First-principles data

alpha-Cr; vdW-DF-cx (remark: doubtful); density of states within about 0.4 eV of the Fermi level: 0.741 states/eV per atom
Ta2VB6 in R-3m, neutral Ta-on-V antisite, 36-atom cell; r²SCAN+SOC; density of states within about 0.4 eV of the Fermi level: 0.356 states/eV per atom
Ag$_5$Pb$_2$O$_6$ in P-31m, substitutional copper on the silver site (CuAg) (3-fold site), on 1 of 10 sublattice sites; PBEsol; density of states within about 0.4 eV of the Fermi level: 0.143 states/eV per atom
TiTaN2 in P-3m1, neutral Ti vacancy, 36-atom cell; LDA; density of states within about 0.4 eV of the Fermi level: 0.501 states/eV per atom
HfWN2 in P-6m2, Nb substituting for W, 25% Nb; PBE; density of states within about 0.4 eV of the Fermi level: 0.174 states/eV per atom
selenospinel CuRh$_2$Se$_4$, substitutional arsenic on the selenium site (AsSe), As doping level: 12.5%; r²SCAN; density of states within about 0.4 eV of the Fermi level: 0.337 states/eV per atom
TiIrO$_4$ in Cmmm; PBEsol+U; density of states within about 0.4 eV of the Fermi level: 0.363 states/eV per atom
WMo2 in P-3m1, Ta substituting for W, 1 in 9; PBEsol; density of states within about 0.4 eV of the Fermi level: 0.553 states/eV per atom
YTi$_2$Ga$_4$ in I4/mmm; r²SCAN; density of states within about 0.4 eV of the Fermi level: 0.723 states/eV per atom
Co$_3$PdSi$_4$ in R3, substitutional gallium on the silicon site (GaSi) (next to 6 Co, 1 Pd and 6 Si), Ga doping level: 25%; LAK (remark: doubtful: the average over energy may be far from the value at the Fermi level itself, and can even change the other way); density of states within about 0.4 eV of the Fermi level: 0.350 states/eV per atom
ordered PtS$_{0.4}$Se$_{1.6}$ in P-3m1, substitutional antimony on the selenium site (SbSe) (site 2 of 4), Sb doping level: 12.5%; PBE+D3(BJ); density of states within about 0.4 eV of the Fermi level: 0.283 states/eV per atom
silver subfluoride (Ag2F) in P-3m1; PBEsol (remark: doubtful); density of states within about 0.4 eV of the Fermi level: 0.125 states/eV per atom
Ta$_3$AlC$_2$ MAX phase; PBEsol; density of states within about 0.4 eV of the Fermi level: 0.198 states/eV per atom
Zr2N in P42/mnm, C substituting for N, 1 in 8; LAK; density of states within about 0.4 eV of the Fermi level: 0.433 states/eV per atom
orthorhombic CoTe$_2$; LAK; density of states within about 0.4 eV of the Fermi level: 0.287 states/eV per atom; spin polarisation near the Fermi level: 91.93 %; largest spin moment on one atom: 1.344 μB
SnGe$_2$ in P3m1, substitutional arsenic on the germanium site (AsGe) (next to 3 Ge and 1 Sn), on 1 of 16 sublattice sites; r²SCAN; density of states within about 0.4 eV of the Fermi level: 0.115 states/eV per atom
Mg$_2$CoRhNi$_4$C$_2$ in I4/mmm; PBE; density of states within about 0.4 eV of the Fermi level: 0.601 states/eV per atom
Hf$_3$Fe$_3$Pb$_2$Ge in P-6; PBE (remark: doubtful); density of states within about 0.4 eV of the Fermi level: 0.645 states/eV per atom; spin polarisation near the Fermi level: -34.90 %
pyrite-type SiP$_2$, neutral boron at an interstitial site ($\mathrm{B_{i}}$), 24-atom supercell; r²SCAN; density of states within about 0.4 eV of the Fermi level: 0.089 states/eV per atom
TaMoS$_2$Te$_2$ in P-6m2; LDA; density of states within about 0.4 eV of the Fermi level: 0.490 states/eV per atom
Ta5Si3 in Fmmm; r²SCAN; density of states within about 0.4 eV of the Fermi level: 0.344 states/eV per atom
rock-salt TiN in Fm-3m, Zr substituting for Ti, 12.5% Zr; PBE; density of states within about 0.4 eV of the Fermi level: 0.402 states/eV per atom
RuCuGa$_4$ in Pmmm, substitutional platinum on the ruthenium site (PtRu), on 1 of 4 sublattice sites; WC; density of states within about 0.4 eV of the Fermi level: 0.343 states/eV per atom
Ag$_3$Cu$_3$In$_2$ in Pmm2; PBEsol; density of states within about 0.4 eV of the Fermi level: 0.270 states/eV per atom
HfTa$_2$Ge$_6$ in C222; LAK; density of states within about 0.4 eV of the Fermi level: 0.255 states/eV per atom
Ni in Fm-3m; PBE; density of states within about 0.4 eV of the Fermi level: 1.481 states/eV per atom; spin polarisation near the Fermi level: -69.50 %; largest spin moment on one atom: 0.674 μB; vs experiment: ordered moment 0.62 μB (for Ni, neutron scattering)
NbPS in Immm, neutral S-on-P antisite, 30-atom cell; r²SCAN (remark: doubtful); density of states within about 0.4 eV of the Fermi level: 0.498 states/eV per atom
TaWS$_4$, sheet; PBE; density of states within about 0.4 eV of the Fermi level: 0.383 states/eV per atom
GaAlCO in P3m1, substitutional zinc on the aluminum site (ZnAl), on 1 of 9 sublattice sites; LDA; density of states within about 0.4 eV of the Fermi level: 0.096 states/eV per atom
MoSiC2 in P3m1, Ga substituting for Si (site 1 of 2), 12.5% Ga; r²SCAN; density of states within about 0.4 eV of the Fermi level: 0.382 states/eV per atom
TaW$_6$ in Fmmm; r²SCAN (remark: doubtful: the average over energy may be far from the value at the Fermi level itself, and can even change the other way); density of states within about 0.4 eV of the Fermi level: 0.407 states/eV per atom
D019 WIr$_3$, substitutional tantalum on the tungsten site (TaW), on 1 of 6 sublattice sites; r²SCAN; density of states within about 0.4 eV of the Fermi level: 0.507 states/eV per atom